DFT results

Q: What does SevenNet-0+D3(BJ) (machine-learned potential) give for rubidium lead trichloride (RbPbCl$_3$) [R$\bar{3}$] (+0.8% biaxial strain in the (11-20) plane)?
A: The energy relative to the unstrained cell is 0.082 meV/atom and the mean in-plane stress, positive in tension is 0.053 GPa.

Task: estimate the DFT-LDA result for MnFe$_4$Al$_3$ [P4/mmm] (+2% uniaxial strain along [001], other dimensions held) (remark: doubtful: the cells may be in different spin or electronic states, so their differences needn't come from the stated change).
Answer: energy relative to the unstrained cell 8.636 meV/atom

Q: What does GGA-PBEsol give for TcPt3O6 [Cmmm] (-1.5% biaxial strain in the (010) plane)?
A: The computed band gap is 0.00 eV.

Q: What does HSE give for BaLa$_2$O$_4$ [Cmcm] (+1.5% uniaxial strain along [100])?
A: The computed band gap is 3.88 eV.

Q: What does GGA-PBEsol give for HfAlGa$_2$ [P4/mmm]?
A: The bulk modulus is 109 GPa.

Q: What does SCAN give for LaCuGe [P$\bar{6}$m2] (+0.75% biaxial strain in the (0001) plane)?
A: The density of states within about 0.2 eV of the Fermi level is 0.570 states/eV per atom, the mean Fermi velocity is 2.579 10⁵ m/s, the energy relative to the unstrained cell is 1.029 meV/atom and the mean in-plane stress, positive in tension is 1.520 GPa.

Task: estimate the GGA-PBEsol result for SrCaY4O8 [F-43m, #216] (-2.4% biaxial strain in the (001) plane).
Answer: volume 15.6 Å³/atom

Task: estimate the LAK result for Zr5W3 [P4/mmm] (remark: doubtful: it includes the strain energy of another functional's geometry).
Answer: formation energy 0.29 eV/atom

Q: What does GGA-PBEsol give for Fe3MnPtNi7 [Pmmm]?
A: The volume is 11.2 Å³/atom.

Task: estimate the GGA-PBEsol result for Ti5WCo4 [P4/mmm] (at 2.5 GPa).
Answer: volume 13.0 Å³/atom

Task: estimate the rev-vdW-DF2 result for Nb$_3$Se$_2$ [I4/mmm] (+3% biaxial strain in the (001) plane).
Answer: volume 20.3 Å³/atom

Task: estimate the GGA-PBEsol result for MgZnAsH [R$\bar{3}$m].
Answer: volume 15.2 Å³/atom

Q: What does GGA-PBEsol give for TmMn$_2$Ge$_2$ [I4/mmm] (+1.5% biaxial strain in the (110) plane)?
A: The density of states within about 0.2 eV of the Fermi level is 2.350 states/eV per atom, the spin polarisation near the Fermi level is -79.97 %, the largest spin moment on one atom is 2.090 μB, the energy relative to the unstrained cell is 4.783 meV/atom and the mean in-plane stress, positive in tension is 3.406 GPa.
In the lab, unstrained TmMn2Ge2 (I4/mmm) shows an ordered moment of 6.63 μB (polycrystal, for Tm, 2 K, neutron powder diffraction).

Task: estimate the GGA-PBEsol result for Ti$_6$CuGa$_2$ [P$\bar{6}$2m].
Answer: volume 15.7 Å³/atom

Q: What does HSE give for IrBO$_3$ [R$\bar{3}$c]?
A: The lattice constant a is 4.678 Å, the lattice constant c is 14.55 Å, the density is 9.068 g/cm³ and the mean distance to the nearest neighbour is 1.509 Å.

Task: estimate the r²SCAN result for orthorhombic indium(II) sulfide [Pnnm].
Answer: transverse speed of sound in a polycrystal 2.010 km/s and elastic Debye temperature 227.7 K

Q: What does rVV10 give for tetragonal URh2Ge2 [I4/mmm, #139]?
A: The formation energy is -0.54 eV/atom.

Q: What does r2SCAN+D3(BJ) give for 1T'-molybdenum(IV) telluride (at 1 GPa)?
A: The volume is 24.9 Å³/atom.
In the lab, MoTe2 (P63/mmc) at ambient pressure shows a volume of 24.96 Å³/atom (diffraction).

Q: What does r²SCAN give for TiMoSi$_6$C$_8$ [R3m] (at 20 GPa)?
A: The volume is 10.2 Å³/atom.

Task: estimate the GGA-PBEsol result for CoRuP$_2$ [P2$_1$/m].
Answer: volume 12.3 Å³/atom

Q: What does r²SCAN give for PbCd$_4$S$_5$ [R3m]?
A: The electron effective mass is 0.26 m_e.

Q: What does SevenNet-l3i5 (machine-learned potential) give for CuBi2F8 [C2/m] (remark: without LO-TO splitting)?
A: The highest zone-center phonon is 460 cm-1.

Task: estimate the HSE06+D3(BJ) result for TaSn3SSe7 [P3m1].
Answer: computed band gap 0.00 eV

Task: estimate the GGA-PBEsol result for Pt$_{12}$Ag$_3$Sn [P4/mmm].
Answer: formation energy -0.07 eV/atom